{"compound": "cubic YPt4Ag", "space_group": "F-43m", "method": "GGA-PBEsol", "remark": "without LO-TO splitting", "maximum zone-center phonon frequency (no LO-TO splitting) [1/cm]": 260}
{"compound": "tetragonal Sr2TiPt4Ga3", "space_group": "P-4m2", "method": "PBEsol+SOC", "mean density of states in a window of roughly ±0.2 eV centred on E_F [states/eV per atom]": 0.627}
{"compound": "cubic WIr3", "space_group": "Pm-3m", "lab value": "WIr3 (P63/mmc): volume = 14.35 Å³/atom (diffraction)", "method": "HSE", "volume per atom [Å³ per atom]": 14.3}
{"compound": "L12 UPb3", "method": "GGA-PBEsol", "remark": "not the ground state", "magnetization M [μB per atom]": 0.64}
{"compound": "tetragonal Co2AuSn", "space_group": "P4/mmm", "system": "-1% (100) biaxial strain", "method": "GGA-PBEsol", "theoretical E_g [eV]": 0.00}
{"compound": "monoclinic YSc2InN4", "space_group": "Cm", "method": "GGA-PBEsol", "min. optical phonon freq. at Γ (imag. as negative) [1/cm]": 122.2, "average high-frequency dielectric constant": 9.652, "mean long-wavelength refractive index": 3.107}
{"compound": "monoclinic CaFeOS", "space_group": "P2_1", "system": "same cell size and shape as CaFeOSe", "method": "HSE", "highest spin magnetic moment among all atomic sites [μ_B]": 3.562}
{"compound": "orthorhombic Cr2B3", "space_group": "Cmcm", "lab value": "a = 3.026, b = 18.115, c = 2.954 Å (diffraction, on the paper's own axes), density = 5.6 g/cm³ (orthorhombic)", "method": "r²SCAN", "unit cell dimension a [Å]": 2.908, "b [Å]": 18.10, "c lattice constant [Å]": 2.932, "crystal density [g/cm³]": 5.872, "mean nearest-neighbor separation [Å]": 1.903}